Calculated properties

Na2SmSbS4 (space group P2/m, #10) by DFT-r2SCAN (remark: 4f levels left out) => calculated least direct gap 1.94 eV, calculated band gap with spin-orbit coupling 1.64 eV, calculated least direct gap with spin-orbit coupling 1.89 eV
Na2LiCeBr6 (space group P21/c, #14) by r²SCAN+U => calculated least direct gap 2.14 eV
In2SnTe4 (space group I-4, #82) by DFT-HSE06 => calculated least direct gap 1.19 eV, calculated band gap with spin-orbit coupling 0.67 eV, calculated least direct gap with spin-orbit coupling 1.11 eV
AgAlSnSe4 (space group I-4, #82) by DFT-HSE06 => calculated least direct gap 2.09 eV, calculated band gap with spin-orbit coupling 1.97 eV, calculated least direct gap with spin-orbit coupling 1.97 eV; vs experimental value: AgAlSnSe4 (tetragonal): band gap = 1.85 eV
C17H14O3S2 (space group P-1, #2) by DFT-HSE06 => calculated least direct gap 3.77 eV, calculated band gap with spin-orbit coupling 3.65 eV
Na2HgGeBr6 (space group R3, #146) by DFT-HSE06 => calculated least direct gap 3.04 eV, calculated band gap with spin-orbit coupling 2.95 eV, calculated least direct gap with spin-orbit coupling 3.02 eV
Mn2SnF6 (space group C2/m, #12) by DFT-HSE06 => calculated least direct gap 4.14 eV, calculated band gap with spin-orbit coupling 4.08 eV
LaBO3 (space group R3m, #160) by DFT-HSE06 => calculated least direct gap 6.45 eV, calculated band gap with spin-orbit coupling 5.72 eV
Na2SnSi2O7 (space group P-1, #2) by DFT-HSE06 => calculated least direct gap 5.63 eV, calculated band gap with spin-orbit coupling 5.63 eV, calculated least direct gap with spin-orbit coupling 5.63 eV
Na2MnHfTe4 (space group P2/m) by DFT-HSE06 => calculated least direct gap 0.71 eV, calculated band gap with spin-orbit coupling 0.66 eV
C8H10N4OS2 (space group P21) by DFT-HSE06 => calculated least direct gap 2.35 eV, calculated band gap with spin-orbit coupling 2.35 eV
Mg2PoS (space group I-42d, #122) by r²SCAN+rVV10 => calculated least direct gap 2.20 eV, calculated band gap with spin-orbit coupling 1.81 eV
β-MnO2 (space group P42/mnm, #136) by DFT-HSE06 => calculated least direct gap 1.76 eV; vs experimental value: band gap = 0.26 eV (β)
K2PdCl4 (space group P4/mmm, #123) by DFT-HSE06 => calculated least direct gap 3.12 eV, calculated band gap with spin-orbit coupling 3.05 eV; vs experimental value: optical gap = 1.83 eV (single crystal, 8 K, optical absorption)
CrCmO4 (space group I4122, #98) by r²SCAN+U => calculated least direct gap 0.57 eV, calculated band gap with spin-orbit coupling 0.31 eV
FeH2Cl2 (space group Cccm, #66) by DFT-HSE06 => calculated least direct gap 3.63 eV